InGaTe₂ (space group I4/mcm), +1.6% [001] uniaxial strain / PBEsol / average volume per atom: 29 A^3/atom
NaCl-type potassium iodide, -0.5% [110] uniaxial strain / PBEsol / average volume per atom: 43 A^3/atom [experimental value: unstrained KI (Fm-3m): volume 43.78 Å³/atom (diffraction)]
Sb₂Te₃ (antimony telluride) (space group R-3m) / LDA / average volume per atom: 31 A^3/atom [experimental value: volume 31.97 Å³/atom (302 K, diffraction)]
InBSb2 (space group P-4m2) / PBE / average volume per atom: 26 A^3/atom
HfTi₂V₂N₅ (space group R-3m), -0.8% [0001] uniaxial strain / PBEsol / average volume per atom: 9 A^3/atom
SrIn₂Se₄ (space group Cccm) / r²SCAN / average volume per atom: 30 A^3/atom
Ge₃Si (space group P-6m2), +2% [0001] uniaxial strain / Tersoff (force field) / average volume per atom: 22 A^3/atom
Sr₂BiAsO₆ (space group I4/m) / PBE / average volume per atom: 14 A^3/atom